When SnSrF6 in No. 148 is calculated with r2SCAN meta-GGA, the calculated minimum direct band gap is 6.20 eV.

When AlHgCuTe3 in No. 21 is calculated with HSE06 hybrid DFT, the calculated minimum direct band gap is 1.22 eV and the calculated E_g (with SOC) is 0.99 eV.

We ran HSE06 hybrid DFT on ordered Cd0.8Zn0.2S in No. 160 and found that its calculated minimum direct band gap is 2.20 eV and its calculated E_g (with SOC) is 2.17 eV.

We ran HSE06 hybrid DFT on GaAcO3 in No. 167 and found that its calculated minimum direct band gap is 5.04 eV, its density is 9.34 g/cc and its energy above the convex hull of competing phases is -10 meV atom⁻¹.

We ran HSE06 hybrid DFT on Ba3Y4O9 in R32 and found that its calculated minimum direct band gap is 4.79 eV. As measured, Ba3Y4O9 (R3) has a band gap of 5.59 eV (powder, diffuse reflectance).

We ran HSE06 hybrid DFT on Ga2SeS in P63mc and found that its calculated minimum direct band gap is 2.35 eV and its calculated E_g (with SOC) is 2.32 eV.

When CaAs in P-62m is calculated with HSE06 hybrid DFT, the calculated minimum direct band gap is 1.58 eV and the calculated E_g (with SOC) is 0.30 eV.

We ran HSE06 hybrid DFT on InZnAgTe3 in No. 8 and found that its calculated minimum direct band gap is 1.01 eV.

We ran HSE06 hybrid DFT on In2Ba4Te2S5 in No. 127 and found that its calculated minimum direct band gap is 2.94 eV and its calculated E_g (with SOC) is 2.75 eV.

We ran HSE06 hybrid DFT on ZnLa2SrO5 in No. 140 and found that its calculated minimum direct band gap is 5.01 eV.

When Sn2Cd2SbAs3 in No. 5 is calculated with HSE06 hybrid DFT, the calculated minimum direct band gap is 0.18 eV and the calculated E_g (with SOC) is 0.05 eV.

We ran HSE06 hybrid DFT on Zr3Y2Lu2N8 in No. 92 and found that its calculated minimum direct band gap is 1.81 eV, its density is 7.29 g/cc and its energy above the convex hull of competing phases is 50 meV atom⁻¹.